## Zr3HfO8 (P-4m2), +1.5% biaxial strain in the (001) plane
HSE06@PBE results
calculated E_g (direct): 5.978 eV

## TaGe (Fm-3m, no. 225)
PBE results
bulk modulus K: 151 GPa

## CoNiAl2 (P4/mmm, no. 123)
PBE results
E_f: -0.59 eV/atom

## LuSe (P63mc)
LDA results
average volume per atom: 27.2 Å³/atom
measured: LuSe (Fm-3m): volume 21.67 Å³/atom (diffraction)